Computed values

| Formula | Space group | Case | Theory | Remark | Result | expt. |
|---|---|---|---|---|---|---|
| rhombohedral ScNaF4 | R-3m | - | SevenNet-0 (machine-learned potential) | - | shear modulus (Hill average) 28.01 GPa; Young's modulus (Hill average) 72.85 GPa; elastic constant C11 114.1 GPa; elastic constant C12 60.36 GPa; elastic constant C13 33.87 GPa; elastic constant C33 80.69 GPa | - |
| monoclinic Y2Cl3 (diyttrium trichloride) | C2/m | +2.4% (001) biaxial strain | HSE06@PBE | - | computed band gap 1.2 eV | Y2Cl3 (C2/m): optical gap = 1.14 eV (at room temperature, from optical reflectance, on a pressed powder) |
| rocksalt caesium fluoride | Fm-3m | (001) biaxial strain, ε∥ = +3%, ε⊥ = 0 | PBEsol+D3 | - | energy relative to the unstrained cell 8.700 meV/atom; mean in-plane stress, positive in tension 1.634 GPa | - |
| rhombohedral GeSi4C5 | R3m | - | PBE | - | mean electron effective mass 0.30 electron masses | - |
| cubic AgMo7 | Im-3m | - | PBEsol | - | volume 15 Å³ per atom | - |
| rhombohedral Li4AgF5 | R-3m | - | PBE | - | lattice constant a 2.929 Å; lattice constant c 38.76 Å; density 3.989 g/cm³; mean distance to the nearest neighbour 2.087 Å | - |
| rhombohedral WSSe | R3m | -0.75% (0001) biaxial strain | SevenNet-l3i5+D3(BJ) (machine-learned potential) | without LO-TO splitting | highest zone-center phonon frequency 405 cm⁻¹ | WSSe (P3m1): highest zone-centre phonon = 422 cm⁻¹ (film, 1 layer, 10 K, Raman) |
| δ-tungsten monocarbide | - | - | r²SCAN | - | volume 10 Å³ per atom | volume = 10.38 Å³/atom (diffraction) |
| SnSSe | - | nanosheet, ε_biax = +3% in plane | PBEsol | - | energy relative to the unstrained cell 17.09 meV/atom; mean in-plane stress, positive in tension 2.244 N/m | - |
| Sr2ZrTiO6 | Pmm2 | - | r²SCAN | - | volume 13 Å³ per atom | - |
| tetragonal Ta3W2Cr3N4 | P4mm | at 6 GPa | PBE | - | volume 11 Å³ per atom | - |
| cubic Tl3ScF6 | Fm-3m | - | PBE | - | formation energy -2.6 eV per atom | - |
| MnNBr | Cmmm | at 6 GPa | HSE06 | - | largest spin moment on one atom 3.259 μB | - |
| cubic aluminium antimonide | - | +2.4% (111) biaxial strain | PBEsol | - | mean electron effective mass 0.16 electron masses | unstrained AlSb (zincblende, F-43m): electron mass = 0.39 m_e |
| rhombohedral MgCdSe2 | R3m | at 4.5 GPa | PBEsol+U | - | computed band gap 1.4 eV | - |
| trigonal Ru5Rh | P-3m1 | -1.2% (0001) biaxial strain | PBE+SOC | - | density of states within about 0.4 eV of the Fermi level 0.935 states/eV per atom | - |